monoclinic HfTe3(001)/cubic SrTiO3(100) interface by r2SCAN+rVV10 (remark: this method failed a lab check: work of separation) → interfacial work of separation 0.432 J/m²
cubic CaF2(111)/rhombohedral RbHoO2(10-11) interface, fit 3 by r2SCAN+rVV10 → interfacial work of separation 0.568 J/m², shortest interatomic distance across the interface 2.29 Å, interface dipole 2.38 eV
Y3MgWRh4 (I4mm) by r²SCAN → magnetic moment 0.0 Bohr magnetons per atom
hexagonal NbN(10-10)/cubic Li2Se(110) interface by r2SCAN+rVV10 (remark: this method failed a lab check: work of separation) → interfacial work of separation 0.659 J/m²
P63/mmc TaS2(0001) on P63/mmc Sm(0001) by r2SCAN+rVV10 → interfacial work of separation 3.08 J/m², shortest interatomic distance across the interface 2.65 Å, work function difference (film minus the substrate) 2.72 eV
ThNi2RuBe2 (Cmmm) by r²SCAN → relative mass increase Δm/m0 for the first Mg uptake step 5.2 %
P42/mnm TiO2(100) on C2/m Ga4GeO8(001), fit 2 by r2SCAN+rVV10 → interfacial work of separation 1.37 J/m², shortest interatomic distance across the interface 1.87 Å, interface dipole -0.447 eV
Rh3Hf/Al2O3 interface by r²SCAN (remark: a learned potential made the glass; this method failed a lab check: effective work function on HfO₂) → effective metal work function 4.36 eV
Bi2Ir2O7 (Fd-3m) by r²SCAN → magnetic moment 0.0 Bohr magnetons per atom
tetragonal Bi2O2Te(103)/rhombohedral CsICl2(12-32) heterojunction by r2SCAN+rVV10 with HSE06 band edges → valence band offset ΔEv (positive if lower in the substrate) 2.57 eV, conduction band offset ΔEc (positive if lower in the substrate) -0.432 eV
F-43m ZnS(110) on I-42d AgGaTe2(101) by r2SCAN+rVV10 → interfacial work of separation 0.295 J/m², shortest interatomic distance across the interface 2.59 Å, interface dipole 0.0118 eV
L12 trinickel silicide by r²SCAN → modulus of rigidity 117 GPa, E-modulus 302 GPa [measured: Young's modulus 139.3 GPa]
CaNb2O4 (Pbcm), partner: Pd(001) by r2SCAN+rVV10 → r2SCAN+rVV10 work of adhesion Wad with Pd(001) 1.42 J/m², wetting ratio with the palladium (001) surface calculated using r2SCAN with the rVV10 van der Waals correction 0.34, interfacial energy γ with the palladium (001) surface calculated using r2SCAN+rVV10 2.10 J/m²
rhombohedral CaCO3(21-34)/rhombohedral Y6WO12(10-11) interface, fit 2 by r2SCAN+rVV10 → interfacial work of separation 1.81 J/m², shortest interatomic distance across the interface 2.19 Å, interface dipole 0.397 eV
cubic Pt(111)/rhombohedral IrF3(0001) by r2SCAN+rVV10 with HSE06 band edges (remark: this method failed a lab check: a barrier's change between two metals on one substrate) → Ec − EF at the interface 2.30 eV, EF − Ev at the interface 0.925 eV
hexagonal TaB2(10-11)/tetragonal CuAlTe2(110) interface by r2SCAN+rVV10 (remark: this method failed a lab check: work of separation) → interfacial work of separation 1.14 J/m²
Al0.5Ga0.5N/AlN on AlN(0001) by HSE06 + SOC (remark: this method failed a lab check: barrier for holes) → valence band offset ΔEv (positive if lower in the second layer) 0.451 eV
Ta2Be (I4/mcm) by r²SCAN → cell volume per atom 15 A^3/atom
Pt4InSn (Pmc21) by r²SCAN → ρ 16.58 g/cm^3, cohesive energy 5.15 eV/atom, electronic DOS g(EF) 0.31 per eV per atom
Mn2Ga5 (P4/mbm) by r²SCAN (remark: the magnetic order is undecided) → site magnetic moment (max.) 2.87 μB, μ_0M_s 0.58 T, magnitude of the spin polarization at the Fermi level 27 %, energy of the lowest non-ferromagnetic order relative to the ferromagnetic state 1 meV per magnetic atom [measured: ordered moment 1.777 μB (for Mn, neutron diffraction), saturation moment per atom 0.3871 μB (magnetisation measurement)]
cubic Au(100)/cubic CdO(100) interface by r2SCAN+rVV10 → shortest interatomic distance across the interface 2.42 Å, interface dipole 0.823 eV
interface of Ba0.5Pb0.5TiO3 with NaTa0.5Sb0.5O3, pseudomorphic on Ba0.5Pb0.5TiO3(001) by a dielectric-dependent hybrid + SOC → valence band offset ΔEv (positive if lower in the second layer) 1.39 eV, theoretical band gap of the first layer 2.55 eV, theoretical band gap of the second layer 4.85 eV
tetragonal Ti5Si4(101)/cubic Rb2O(110) interface, fit 2 by r2SCAN+rVV10 → shortest interatomic distance across the interface 1.70 Å, interface dipole 3.40 eV
ScSi on BAs(001) by r²SCAN → interfacial energy per unit area (γ_int) 0.461 J/m²